Calculated properties

Crystal  Space group  Case  Theory  Remark  V/N [Å³ per atom]  measured
KLaTi2Se6  P4/mmm  -  PBEsol  -  24.2  -
ordered NbW0.75Mo0.25  Pm  (001) biaxial strain, ε = -1.5%  PBE  -  16.7  -
ordered LiCl0.5I0.5  R-3m  -  LDA  -  20.1  -
ordered W0.25Mo0.75N  P-3m1  uniaxial strain ε = +1% along [1-100]  LDA  -  9.7  -
wurtzite GaN  -  (0001) biaxial strain, ε = +1%  r2SCAN  -  11.9  unstrained GaN (P63mc): volume = 11.52 Å³/atom (diffraction)
Bi5SbTe6  P3m1  -  LDA  -  32.8  -
bcc In  -  -  PBEsol  -  25.8  In (I4/mmm): volume = 26.14 Å³/atom (diffraction)
Be12V  I4/mmm  (001) biaxial strain, ε = -0.5%  PBEsol  -  8.2  -
NbMoS2Se2  P3m1  -  optB88-vdW  -  20.8  -
BiRuO3  R3c  -  PBE  -  12.4  -
ordered ZnS0.5Se0.5  P3m1  (0001) biaxial strain, ε = -0.5%  Stillinger-Weber (force field)  -  21.3  -
Sc2AlN3  P-3m1  -  SevenNet-0 (machine-learned potential)  -  10.5  -
perovskite-type LaRh3B  -  uniaxial strain ε = +2.25% along [001]  WC  -  15.5  unstrained LaRh3B (Pm-3m): volume = 15.42 Å³/atom (diffraction)
Mn3TeO6  R-3  -2% biaxial strain in the (0001) plane  MACE-MPA-0 (machine-learned potential)  not the ground state  12.5  unstrained Mn3TeO6 (R-3): volume = 12.11 Å³/atom (293 K, diffraction)
NbCrN2  P-6m2  -  PET-OMat-S (machine-learned potential)  -  9.7  -
MoSiC2  P3m1  (11-20) biaxial strain, ε = +3%  PET-MAD-S 1.6 (machine-learned potential)  -  12.0  -